Simulation summary

formula & symmetry & case & method & remark & result \\
\hline
SrCaS2 & P4/mmm & - & r²SCAN+rVV10 & - & theoretical density 3.17 g/cm³; E_hull (compound itself excluded from the hull) 32 meV atom⁻¹; E_coh per atom 5.03 eV/atom \\
Hf2BBi2 & P-3m1 & (0001) surface & r2SCAN & on (0001), nearest to Bi & activation barrier Ea for dissociative adsorption of H2(g) calculated with the r2SCAN functional 2.23 eV; r2SCAN transition-state energy for H2 dissociation 2.23 eV \\
CoPtP & Pnma, no. 62 & (011) surface plane, nonmagnetic calculation & r2SCAN & - & surface formation energy 1.5 J/m2 \\
Pd2Tl2In & P-3m1 & - & r2SCAN & - & theoretical density 11.37 g/cm³; E_hull (compound itself excluded from the hull) 52 meV atom⁻¹; E_coh per atom 3.25 eV/atom; DOS at EF 0.27 per eV per atom \\
LuInF6 & Pmn21, no. 31 & - & r2SCAN & - & B0 90 GPa \\
Ca2BeSb2 & I-42d, no. 122 & (001) surface plane & r2SCAN & - & surface formation energy 0.7 J/m2 \\
Na3AlO3 & C2/m & - & G0W0@r²SCAN & - & calculated direct bandgap Eg,dir (G0W0 with SOC) 6.38 eV; calculated direct QP gap minus fundamental QP gap (G_0W_0, SOC included) 0.25 eV \\
Ir6BeZnGa4 & P4mm, no. 99 & (103) surface plane & r2SCAN & - & surface formation energy 2.0 J/m2 \\
CaYNi4 & Immm & - & r2SCAN & - & shear modulus G 41 GPa; elastic modulus 107 GPa \\
SrCaSiO4 & Pnma, no. 62 & - & PBEsol ΔSCF, scaled to measurement & - & estimated E_abs (Ce³⁺, lowest 4f→5d) 2.81 eV \\
KCu2H3P2O8F2 & C2/m, no. 12 & - & HSE06 & - & calculated electronic band gap 4.2 eV \\
SnGe9 & P-1, no. 2 & - & the study of doping limits (r²SCAN+rVV10, against HSE06's band edges) & - & n-type dopability limit below the conduction-band minimum (CBM) -0.43 eV; VBM-referenced Fermi energy at the hole-doping limit -1.57 eV \\